DFT results

We ran AM05 on CuAu-ordered GaSb0.5As0.5 and found that its volume is 25.7 Å³ per atom. We ran GFN1-xTB (tight binding) on 2H-NbSe2 (+1% biaxial strain in (0001), no Poisson relaxation) (remark: doubtful: it relaxed to a cell whose proportions differ from the given one's by over 8%) and found that its density of states within about 0.2 eV of the Fermi level is 1.500 states/eV per atom, its energy relative to the unstrained cell is 1.806 meV/atom and its mean in-plane stress, positive in tension is 1.309 GPa. We ran DFT-r2SCAN on cubic LaAlO3 [Pm-3m] and found that its calculated band gap is 4.01 eV. Experiment gives LaAlO3 (R-3c) a band gap of 5.6 eV (single crystal, optical measurement). We ran DFT-PBE on Ni and found that its bulk modulus is 196 GPa. Experimentally, Ni (Fm-3m) has a bulk modulus of 180 GPa (fcc, approximate value). When MgZnO2 [Cm] (+2% uniaxial strain along [100]) is calculated with DFT-PBE, the lattice constant a is 12.11 Å, the lattice constant b is 3.283 Å, the lattice constant c is 7.700 Å, the density is 4.090 g/cm³, the mean distance to the nearest neighbour is 1.994 Å and the shortest distance from Zn to its first shell of neighbours is 1.997 Å. When SnSi3O8 [P3] is calculated with TPSS (remark: doubtful), the hole mass (harmonic mean over directions) is 2.401 m_e. When a two-dimensional structure of GaTe (gallium telluride) is calculated with DFT-PBEsol, the ionization potential is 5.29 eV. When YCrO3 (yttrium chromium oxide) [Pnma] ([100]–[001] shear strain: +3.6%) is calculated with DFT-PBEsol (remark: not the ground state), the mean distance to the nearest neighbour is 2.021 Å, the shortest distance from O to its first shell of neighbours is 1.955 Å and the longest distance from O to its first shell of neighbours is 2.286 Å. We ran DFT-r2SCAN on a two-dimensional structure of TaWS2Se2 (uniaxially strained in-plane by +1.6%, normal to a shortest lattice vector) (remark: doubtful) and found that its work function is 5.73 eV. We ran rVV10 on VFeP2S6 [C2] and found that its lattice constant a is 5.847 Å, its lattice constant b is 10.47 Å, its lattice constant c is 6.645 Å, its density is 3.077 g/cm³, its mean distance to the nearest neighbour is 2.141 Å and its β of the conventional cell is 106.6 °. When CuVAsO6 [Cc] is calculated with DFT-PBEsol, the calculated band gap is 0.00 eV. When NaRu3Si2 (sodium ruthenium silicide) [P6/mmm] is calculated with DFT-PBEsol, the energy of formation is -0.01 eV per atom. We ran DFT-PBEsol on Pb7S4Se3 [R-3m] (-2% [11-20] uniaxial strain) and found that its energy relative to the unstrained cell is 2.080 meV/atom and its uniaxial stress, positive in tension is -1.224 GPa. When In4PAs2Sb [Amm2] (-1.6% [010] uniaxial strain) is calculated with MACE-MPA-0 (machine-learned potential), the volume is 30.2 Å³ per atom. We ran rev-vdW-DF2 on ReSSe [P-3m1] (+2% biaxial strain parallel to (0001)) and found that its density of states within about 0.2 eV of the Fermi level is 0.693 states/eV per atom. We ran PET-OMat-S (machine-learned potential) on cation-ordered wurtzite Zn3WN4 (-3.6% biaxial strain parallel to (100)) and found that its volume is 12.1 Å³ per atom.